Simulation summary

compound; symmetry; system; measured; functional; remark; result
AsMgNa; P4/nmm; point defect As_i[0], 48-atom supercell, referenced to the pure elements; -; AM05; doubtful: it includes the strain energy of another functional's geometry; defect formation energy 1.90 eV
AlGa2O6Sc; R3; point defect Sn_Ga (site 2 of 2), substituted fraction x = 1/8; -; PW91; doubtful; "total spin magnetic moment of the cell 0.493 Bohr magnetons; max. atomic spin moment ms 0.134 Bohr magnetons"
CN4Ti2W3; P3m1; -; -; r2SCAN; -; density of states within about 0.4 eV of the Fermi energy 0.363 states/eV per atom
ZrTi2N3; P-3m1; neutral Zr-on-Ti antisite, 24-atom cell; -; r2SCAN; -; density of states within about 0.4 eV of the Fermi energy 0.362 states/eV per atom
Ag5CuSn2; Pm; point defect Sb_Sn (site 2 of 2), substituted fraction x = 1/8; -; PBEsol; -; "lattice parameter along the a axis 5.066 Å; cell parameter along the b axis 4.674 Å; lattice parameter c 5.934 Å; avg. dopant–NN distance (12 neighbors) 2.945 Å; volumetric strain based on volume per atom 0.427 %"
thortveitite (Sc2Si2O7); C2/m; (110) surface, 5.1 Å film; -; PBE; -; IP 6.91 eV
Sr6SnPbO2; Fm-3m; -; -; MS2; -; volume 27.5 Å3/atom
HgTe2Zn(11-20); R3m; 8.9 Å thin film; -; PBEsol; -; calculated min. direct gap 1.135 eV
2H-MoSSe; P6_3mc; (0001) biaxial strain, ε∥ = +1.5%; -; PBE+D3(BJ); -; "lattice parameter along the a axis 3.260 Å; lattice parameter c 12.30 Å"
Pb4Se3Te; -; two-dimensional crystal; -; PBE; -; E_form -0.43 eV atom⁻¹
BeS3SeZn3(11-20); R3m; 7.5 Å thin film; -; LDA; -; EA 3.25 eV
AlBP2(11-20); R3m; 3.5 Å thin film; -; PBE; -; EA 4.11 eV
rhombohedral LaAlO3; R-3c; (11-20) surface, 5.4 Å film; -; PBEsol; -; IP 5.87 eV
MgZnSe2; P3m1; -; -; PBEsol; -; bulk modulus 55 GPa
CoRu; P2/m; -; -; PW91; -; "density of states within about 0.2 eV of the Fermi energy 1.466 states/eV per atom; spin polarisation in the vicinity of the Fermi level -10.27 %; max. atomic spin moment ms 1.238 Bohr magnetons"
Bi2BrO4Y; P4/mmm; point defect Se_Br, substituted fraction x = 1/4; -; PBE; doubtful: the moment doesn't fit the electron count, so bands are partly filled on this k-mesh; "total spin magnetic moment of the cell 0.532 Bohr magnetons; max. atomic spin moment ms 0.128 Bohr magnetons"
Ag3O4(010); P2_1/c; 9.2 Å thin film; -; CHGNet 0.3.0 (machine-learned potential); -; specific surface energy 0.59 J m⁻²
ScTaCO; P-6m2; B substituting for C, 1 in 8; -; PBEsol; -; substitutional energy 1.36 eV
Cd3Zn2S4Se; Cm; neutral S vacancy (site 3 of 4), 30-atom cell, from the pure elements; -; PBE; -; defect formation energy 3.12 eV
α-CsCl; Pm-3m; (110) surface, 14.1 Å film; -; r2SCAN; -; specific surface energy 0.19 J m⁻²
CN2Nb3; C2/m; -; -; PET-OMat-S (machine-learned potential); -; "isotropic shear modulus μ (Hill approximation) 130.7 GPa; aggregate Young's modulus Y (VRH) 339.6 GPa"
Al3Co2FeNi2; I4mm; -; -; SevenNet-l3i5 (machine-learned potential); -; bulk modulus 174 GPa
bcc Fe(111); Im-3m; 5.6 Å thin film; work function = 4.81 eV ((111) face); PBEsol; -; work function φ 4.12 eV
MoS2Te2W; Cm; two-dimensional crystal, thickness of 2 layers; -; LDA; -; IP 5.20 eV